DFT results

r2SCAN+SOC run on Pd3In in P6_3/mmc, (10-10) face, film 9.8 angstroms in thickness (remark: doubtful) finished: D(E) averaged from about 0.2 eV below to about 0.2 eV above E_F = 0.592 states/eV per atom
r2SCAN meta-GGA run on tantalum(V) oxide in Pmmn, Rh on the Ta site (Rh_Ta), dopant: Rh, 12.5% finished: cell spin magnetic moment = 2 Bohr magnetons, largest on-site spin moment = 0.764 Bohr magnetons
HSE06 hybrid DFT run on BaRh2In5, (010) film, about 8 Å thick (on the ordered crystal's own axes), with Ga for the outermost In finished: theoretical band gap E_g = 0.00 eV
HSE06 hybrid DFT run on TaW4MoN6 in P3m1, neutral W vacancy (V_W) (site 3 of 4), 48-atom supercell, referenced to the pure elements (remark: doubtful: it includes the strain energy of another functional's geometry) finished: formation enthalpy = 0.86 eV
DFT-LDA run on ordered GaP0.125As0.5Sb0.375 in Cm, neutral Sb-on-As antisite (Sb_As) (site 2 of 4), 32-atom supercell, referenced to the pure elements (remark: doubtful: it includes the strain energy of another functional's geometry) finished: formation enthalpy = 0.29 eV
HSE06 hybrid DFT run on Hf4Zr2CN5 in C2/m, (010) face, film 4.8 angstroms in thickness finished: theoretical band gap E_g = 0.00 eV
optPBE-vdW run on Ag6InSn in P-6m2, Ga on the Sn site (Ga_Sn), 1-in-6 replacement finished: D(E) averaged from about 0.4 eV below to about 0.4 eV above E_F = 0.306 states/eV per atom
r2SCAN meta-GGA run on ZrVSe4 in P2/m, As on the Se site (As_Se) (next to 1 V and 2 Zr), dopant: As, 6.25% finished: D(E) averaged from about 0.4 eV below to about 0.4 eV above E_F = 0.447 states/eV per atom, spin polarisation of the electronic states near the Fermi level = 56.69 %, cell spin magnetic moment = 4.038 Bohr magnetons, largest on-site spin moment = 1.497 Bohr magnetons
r2SCAN+D3(BJ)-ATM run on Zn2BiVO6 in P-1, As on the O site (As_O) (site 1 of 6), 1-in-24 replacement finished: cell spin magnetic moment = 1 Bohr magnetons, largest on-site spin moment = 0.335 Bohr magnetons
rVV10 run on Bi2Sb2Ga2Te9 in C2/m, 2D form, number of layers: 1 finished: formation energy from the elements = -0.06 eV per atom
vdW-DF-cx run on InCu3O2 in Cmce, (110) surface, 4.6 Å film finished: electron affinity (EA) = 3.52 eV
HSE06 hybrid DFT run on RhPt in R-3m, (10-11) face, film 9.4 angstroms in thickness finished: D(E) averaged from about 0.2 eV below to about 0.2 eV above E_F = 1.006 states/eV per atom
TASK run on Sc3InS6 in R3, As substituting for S (site 2 of 2), 16.7% As finished: cell spin magnetic moment = 1 Bohr magnetons, largest on-site spin moment = 0.398 Bohr magnetons
r2SCAN-L run on Sn3AsTe2 in I4/mmm, (110) face, film 12.1 angstroms in thickness finished: work function Φ = 4.36 eV
r2SCAN meta-GGA run on Ca3Mg2In3 in Immm, (010) face, film 4.9 angstroms in thickness finished: work function Φ = 2.56 eV
r2SCAN meta-GGA run on Hf2Zn3Ga in Fmmm, Mg on the Zn site (Mg_Zn) (site 2 of 2), 1-in-18 replacement finished: energy of substitution = 0.96 eV
r2SCAN+rVV10 run on BaRh2F12 in P-1, neutral F vacancy (V_F) (site 1 of 6), 30-atom supercell, referenced to the pure elements (remark: doubtful: it includes the strain energy of another functional's geometry) finished: formation enthalpy = 2.53 eV
HSE06 hybrid DFT run on Y4Ir2Pd in R-3m, (10-11) surface, 4.1 Å film finished: theoretical band gap E_g = 0.00 eV
DFT (PBEsol) run on U3Bi4 in I-43d, Pb on the Bi site (Pb_Bi), dopant: Pb, 6.25% finished: lattice parameter a = 9.216 Å, mean distance between the dopant and its 9 nearest neighbours = 3.287 Å, relative variation of the volume per atom = 0.001 %
r2SCAN meta-GGA run on TlOCl, I substituting for Cl in a sheet, 1 in 8 (remark: doubtful) finished: electron affinity (EA) = 6.05 eV
r2SCAN meta-GGA run on LaNi2Ga, (10-10)-oriented film, slab thickness of about 11 Å, indexed in the ordered cell, La atoms nearest the surface replaced with Lu finished: D(E) averaged from about 0.2 eV below to about 0.2 eV above E_F = 0.735 states/eV per atom
r2SCAN meta-GGA run on Zr2FeIn in P4/mmm (remark: doubtful: it relaxed to a cell whose proportions differ from the given one's by over 8%) finished: volume per atom = 19.5 Å³ per atom
DFT (PBEsol) run on W8Cr in I4/mmm (remark: without LO-TO splitting) finished: top zone-centre optical mode = 261 1/cm
PBEsol+U run on strontium monouranate in R-3m, Cl on the O site (Cl_O) (10-fold site), 1-in-16 replacement finished: cell spin magnetic moment = 1 Bohr magnetons, largest on-site spin moment = 0.433 Bohr magnetons
optB88-vdW run on Cs2SiH2F4 in C2/m, (010) face, film 8.8 angstroms in thickness finished: VBM depth below vacuum = 5.97 eV
r2SCAN meta-GGA run on Rb4In2S5 in P-1, N on the S site (N_S) (site 3 of 5), dopant: N, 5% finished: cell spin magnetic moment = 1 Bohr magnetons, largest on-site spin moment = 0.785 Bohr magnetons
r2SCAN+SOC run on Ta4Rh5 in I4/mmm, (100) face, film 12.6 angstroms in thickness finished: work function Φ = 4.28 eV
HSE12s run on Ca2VO4, (010)-oriented film, slab thickness of about 14 Å, indexed in the ordered cell, Ca atoms nearest the surface replaced with Pb finished: largest on-site spin moment = 0.868 Bohr magnetons
HSE06 hybrid DFT run on lead(II) selenide in P6_3/mmc finished: volume per atom = 29.5 Å³ per atom; vs measured: PbSe (Fm-3m): volume 28.71 Å³/atom (diffraction)
r2SCAN meta-GGA run on ordered Hf0.5Zr0.5AsS in C2, P on the As site (P_As), 1-in-10 replacement finished: D(E) averaged from about 0.4 eV below to about 0.4 eV above E_F = 0.162 states/eV per atom
r2SCAN+D3(BJ) run on In3Ga3S2Te4 in Cm, 2D form, number of layers: 1 finished: electron effective mass = 0.31 m0
DFT-LDA run on B2 TiRu in Pm-3m, La on the Ti site (La_Ti), dopant: La, 25% finished: D(E) averaged from about 0.4 eV below to about 0.4 eV above E_F = 0.600 states/eV per atom